Computed values

ScSnTe3 (P-31m); QSGW; calculated band gap 1.25 eV
Nb₂VAu (Ama2), in the unit cell of Nb₂VRh; PBEsol+DMFT; calculated band gap 0.00 eV
NbPt₃S₈ (P-3m1); r²SCAN+rVV10; calculated band gap 0.00 eV
CuAgCoBr4 (I-4); r²SCANh; calculated band gap 2.39 eV
PbZn₃Te₂Se₂ (Cmm2); DFT-HSE06; calculated band gap 1.38 eV
InAl₂NP₂ (P3m1), pressurized to 8 GPa; DFT-HSE06; calculated band gap 1.07 eV
Sc₂IrNi₃ (R-3m); AM05; calculated band gap 0.00 eV
MgScNO (P4/mmm), +2.4% [001] uniaxial strain; SCAN; calculated band gap 1.23 eV
NiCu₂ (P-62m); DFT-HSE06; calculated band gap 0.00 eV
Mo4GaC2As (P-6m2); DFT-HSE06; calculated band gap 0.00 eV
ordered Ga₀.₅Al₁.₅BP₃ (P3m1); r²SCAN0; calculated band gap 2.46 eV
Ti₂ZnN MAX phase, (0001)-plane biaxial strain: -1%; DFT-HSE06; calculated band gap 0.00 eV
Cs3Au2I (P4/mmm); DFT-HSE06; calculated band gap 1.98 eV
Mg₂Zn₅Se₇ (R3m); DFT-HSE06; calculated band gap 2.59 eV
kesterite Cu₂ZnGeS₄ (I-4), biaxially strained by +3% in the (110) plane, cell otherwise fixed; PBE0-1/3; calculated band gap 3.18 eV; vs experimental value: unstrained Cu2ZnGeS4 (I-4): band gap = 2.11 eV (10 K, optical transmission)
InMoO₄F (C2/m), +3% [001] uniaxial strain; SCAN+rVV10; calculated band gap 4.31 eV
Ga₂Al₂N₃As (Cmm2); DFT-r2SCAN (remark: doubtful: the gap is so narrow that the bands may be crossed or inverted); calculated band gap 0.04 eV
ordered Mg₀.₈Zn₀.₂O (I4/mmm), pressurized to 6 GPa; DD-r²SCANH; calculated band gap 6.50 eV
Cs₂PbBrI₃ (Immm), (001)-plane biaxial strain: +0.8%; DFT-HSE06; calculated band gap 2.51 eV
SrCa₂O₃ (P-3m1); rSCAN; calculated band gap 3.98 eV
Au₂Te₂Se (C2/m); DFT (LDA); calculated band gap 0.00 eV
V₄Ga₂CN (P-3m1); DFT-HSE06; calculated band gap 0.00 eV
Sn₃WS₆Se₂ (P3m1); DFT-HSE06; calculated band gap 0.00 eV
pseudobrookite-type Al₂TiO₅, -1.2% [010] uniaxial strain; r²SCAN+D3(BJ)-ATM; calculated band gap 3.45 eV
stannite Cu₂ZnGeTe₄; r²SCAN0; calculated band gap 1.09 eV
CdZn₂In₂O₆ (R3m), (11-20)-plane biaxial strain: +3%; AM05+U; calculated band gap 0.54 eV
hexagonal InGaO₃, shear strain of +1.5% between the [0001] and [11-20] directions; DFT-HSE06; calculated band gap 3.27 eV; vs experimental value: unstrained InGaO3 (β-Ga2O3 type, C2/m): band gap = 3.3 eV (approximate)
Sc₂HfGaC (P4/mmm); OFR2; calculated band gap 0.00 eV
IrRhZnSi (F-43m); DFT-HSE06; calculated band gap 0.00 eV
BeCd₃S₄ (I-42m); mBJ; calculated band gap 3.05 eV
ordered HgSi₀.₂₅Ge₀.₇₅ (Pmm2); DFT-r2SCAN; calculated band gap 0.00 eV
AuSiAs (R3m), -1.5% [11-20] uniaxial strain; DD-RSH-CAM; calculated band gap 1.15 eV